Calculations on W2SSe3 in P-3m1 with PBE+D3(BJ) yield a calculated electronic band gap of 0.63 eV.

Calculations on copper(I) perrhenate in Fd-3m with PBEsol+U yield a mean atomic volume of 13.6 Å³/atom.

Calculations on La2Ru3Fe3Si4 in P2/m with revPBE+U yield a magnetization M of 0.34 μB per atom.

Calculations on NiMnB2P2 in Pm with PET-OMat-S (machine-learned potential) yield a G_Hill of 85.61 GPa, a VRH-averaged elastic modulus E of 216.5 GPa, a Poisson's ratio (Voigt–Reuss–Hill average) of 0.265, an aggregate compressional wave velocity V_P of 7.239 km s⁻¹, a shear sound speed (polycrystalline) of 4.096 km s⁻¹ and an elastic-constant Debye temperature T_D of 615.5 K.

With rigid-ion Morse (force field), we obtain for α-lithium aluminate a mean atomic volume of 7.9 Å³/atom. Measurements on LiAlO2 (P41212) find a volume of 10.52 Å³/atom (diffraction).

With PET-OMat-S (machine-learned potential), we obtain for MnCo2Fe in Pmmm (remark: without LO-TO splitting) a highest Γ-point phonon frequency of 267 cm⁻¹.

Calculations on MoWB4 in P-3m1 with PBEsol yield a mean atomic volume of 9.1 Å³/atom.

With TPSS, we obtain for NbW2MoSe8 in Pmm2 a DOS near E_F (about ±0.4 eV) of 0.263 states/eV per atom.

With WC, we obtain for LiPtCd2 in Fm-3m (on the lattice of LiPtGa2) a calculated electronic band gap of 0.00 eV.

With AM05, we obtain for InScO3 in R3c a m_e* of 0.39 m₀.

With PBEsol, we obtain for WHfN2 in P-6m2 (at a pressure of 4 GPa) a DOS near E_F (about ±0.2 eV) of 0.314 states/eV per atom and an average v_F of 2.874 10⁵ m/s.

With PBE, we obtain for BiCd2Cl in R-3m a formation energy of -0.24 eV atom⁻¹.

Calculations on stumpflite (PtSb) ((11-20) plane strained biaxially by +2%) with WC yield a DOS near E_F (about ±0.2 eV) of 0.511 states/eV per atom.

Calculations on Zr2CTe in P63/mmc with TPSS (remark: doubtful: it includes the strain energy of another functional's geometry) yield a formation energy of -1.06 eV atom⁻¹.

Calculations on NiCoMn2 in Pmmm ((001) plane strained biaxially by +2%) with AM05 yield a magnetization M of 0.00 μB per atom.

Calculations on FeLiS2 in C2/m with PW91 yield a largest atomic spin magnetic moment of 0.877 μ_B.

With r2SCAN+rVV10, we obtain for Ti3Al in P63/mmc (+2.4% shear strain between [0001] and [1-100]) a calculated electronic band gap of 0.00 eV. In experiments on unstrained Ti3Al (P63/mmc), the band gap is 0 eV (metallic, no gap).

With PBE, we obtain for Ga8CoY2 in P4/mmm ([001] axis strained uniaxially by -2%) a mean lateral strain ε_lat of 0.540 %.

With PBEsol, we obtain for AlCoMnNb in F-43m ((001) plane strained biaxially by -1.5%) a mean atomic volume of 12.5 Å³/atom.

With PBE, we obtain for SnSi5C6 in P3m1 a hole conductivity effective mass (directional harmonic mean) of 0.607 m₀.

With SCAN, we obtain for K2TiMoO6 in P4/mmm (at 15 GPa) a DOS near E_F (about ±0.2 eV) of 0.088 states/eV per atom.

Calculations on BiTeF in P63mc with rVV10 yield a m_e* of 0.27 m₀.

With PBE, we obtain for Sn2LaKO6 in I-42m a mean atomic volume of 13.7 Å³/atom.

Calculations on MoTiH in Cm ([001] axis strained uniaxially by -1%) with PBEsol yield a unit-cell edge length a of 4.773 Å, a b-axis lattice constant of 3.096 Å, a c lattice constant of 4.514 Å, a density of 7.263 g/cm³, an average nearest-neighbor distance of 1.849 Å and a shortest Ti nearest-neighbour distance of 1.880 Å.

Calculations on PdHfSe4 in P2/m ((100) plane strained biaxially by +1.5%) with rev-vdW-DF2 yield a largest Pd–ligand distance in the first coordination shell of 2.617 Å and a strain component in the direction normal to (100) of -1.744 %.

Calculations on CeRbOSe in Pmm2 with HSEsol yield a largest atomic spin magnetic moment of 0.873 μ_B.

With PET-OMat-S (machine-learned potential), we obtain for LiSbTe2 in Imma a bulk modulus of 41 GPa.

With AM05, we obtain for tetragonal WSi2 in I4/mmm (-1.5% biaxial strain in the (100) plane) a calculated electronic band gap of 0.00 eV. Experimentally, WSi2 (hexagonal, P6222) has a band gap of 0.4 eV (film, from temperature dependence of resistivity, resistivity versus temperature).

Calculations on RuPbO3 in Pm-3m (at a pressure of 2.5 GPa) with PBE yield a density of states at the Fermi level of 0.487 states/eV per atom, a spin polarisation near the Fermi level of -11.08 % and a largest atomic spin magnetic moment of 1.175 μ_B.

Calculations on WTiO5 in Amm2 ((100) plane strained biaxially by +0.75%) with PBE yield a largest O–ligand distance in the first coordination shell of 2.033 Å and a strain component in the direction normal to (100) of -0.087 %.

Calculations on CoPd2Ni in Cm with MACE-MPA-0 (machine-learned potential) yield a bulk modulus of 177 GPa.

With PET-OMat-S (machine-learned potential), we obtain for Zn7MgO8 in Pm ((010) plane strained biaxially by -0.8%) a mean atomic volume of 12.3 Å³/atom.